DFT results

crystal & space group & case & method & remark & work function φ [eV] & expt. \\
\hline
aluminum arsenide & - & (110)-oriented slab, ca. 10 Å thick, outermost arsenic exchanged for nitrogen & rSCAN & - & 4.91 & - \\
Hf$_3$S$_6$Se$_2$Sn & C2/m, monoclinic & nanosheet, 2-layer slab & DFT (PBE) & - & 6.32 & - \\
CoMnNi$_2$ & Pmmm, orthorhombic & (110)-oriented surface, d$_{slab}$ = 8.3 Å & PW91 & - & 4.42 & - \\
HfTi2N3 & C2/c & (010) surface, 9.2 Å film & DFT (PBE) & - & 2.90 & - \\
Pt2GeSi & Pmn21 & (100) surface, 3.6 Å film & r2SCAN meta-GGA & - & 5.01 & - \\
platinum & - & (110)-oriented surface, d$_{slab}$ = 7.0 Å & r2SCAN meta-GGA & - & 5.02 & work function = 5.4 eV ((110) face) \\
PdSn$_4$ & Ccce, orthorhombic & (001)-oriented surface, d$_{slab}$ = 9.8 Å & DFT (PBE) & - & 4.28 & - \\
FeSi-type ruthenium monosilicide & P2$_1$3, cubic & (001)-oriented surface, d$_{slab}$ = 7.1 Å & DFT (PBE) & - & 4.68 & - \\
NbReGe4 & C2/m & (100) surface, 12.4 Å film & DFT (PBEsol) & - & 4.86 & - \\
Au$_3$In & I4/mmm, tetragonal & (100)-oriented surface, d$_{slab}$ = 8.3 Å & revPBE & - & 4.48 & - \\
CGe$_2$Si$_3$ & P3m1, trigonal & (11-20)-oriented surface, d$_{slab}$ = 5.5 Å & DFT (PBE) & - & 4.78 & - \\
C$_2$SiW & R3m, rhombohedral & (11-20)-oriented surface, d$_{slab}$ = 4.7 Å & DFT (PBEsol) & - & 4.54 & - \\
Co2PtPd & Pmmm & (110) surface, 4.4 Å film & DFT (PBE) & - & 5.11 & - \\
AuCd & - & (11-20)-oriented slab, ca. 8 Å thick, outermost cadmium exchanged for thallium & PBE+D4 & - & 4.06 & - \\
PtNiSi2 & Pmn21 & (100) surface, 7.0 Å film & DFT (PBEsol) & - & 4.87 & - \\
vanadium dioxide(R) & - & (100)-oriented surface, d$_{slab}$ = 4.5 Å & r2SCAN meta-GGA & - & 5.68 & VO2 (P21/c): work function = 4.81 eV \\
CHfNTi & P4/mmm, tetragonal & (110)-oriented surface, d$_{slab}$ = 9.0 Å & DFT-LDA & - & 3.45 & - \\
niobium diselenide & P6$_3$/mmc, hexagonal & nanosheet, 4-layer slab & PBE+D3(BJ) & doubtful & 5.57 & - \\
Cu3Au-type TiZn$_3$ & - & (111)-oriented surface, d$_{slab}$ = 6.7 Å & revPBE & - & 3.41 & - \\
Cu$_5$Pt & C2/m, monoclinic & (100)-oriented surface, d$_{slab}$ = 12.9 Å & DFT (PBE) & - & 4.89 & - \\
face-centered cubic ruthenium metal & - & (001)-oriented surface, d$_{slab}$ = 5.6 Å & DFT-LDA & - & 5.26 & Ru (P63/mmc): work function = 5.52 eV ((001) face, macroscopic work function) \\
AuIn$_3$Sn & Cm, monoclinic & (010)-oriented surface, d$_{slab}$ = 3.5 Å & DFT (PBEsol) & - & 3.95 & - \\
body-centered cubic tantalum metal & - & (110)-oriented surface, d$_{slab}$ = 11.6 Å & MS2 & - & 4.85 & work function = 4.8 eV (bcc, (110) face) \\
SSeTi & P3m1, trigonal & nanosheet, 3-layer slab & PBE+D3(BJ) & doubtful & 5.40 & - \\
NbS$_2$Te$_2$W & - & nanosheet & PW91 & - & 4.91 & - \\
Pb$_2$Se$_3$Sn & P-3m1, trigonal & (11-20)-oriented surface, d$_{slab}$ = 6.4 Å & revTPSS & - & 4.01 & - \\
NaTl-type LiZn & Fd-3m & (111) surface, 14.2 Å film & revPBE & - & 2.36 & - \\
hexagonal close-packed titanium & - & (11-20)-oriented surface, d$_{slab}$ = 8.8 Å & WC & - & 3.29 & Ti (hcp, P63/mmc): work function = 4.33 eV \\
GaMn & - & (110)-oriented slab, ~9 Å thick ({100} of the parent cubic lattice), outermost Ga replaced by Sn & revPBE & - & 3.91 & - \\
WC-type CrC & P-6m2 & (11-20) surface, 4.0 Å film & PW91 & doubtful & 4.36 & - \\
2H-SSeW & - & nanosheet, 4-layer slab & PBE+D3(BJ) & doubtful & 3.26 & - \\
CuAu-type BiNa & - & (110)-oriented surface, d$_{slab}$ = 12.0 Å & DFT (PBE) & - & 3.24 & - \\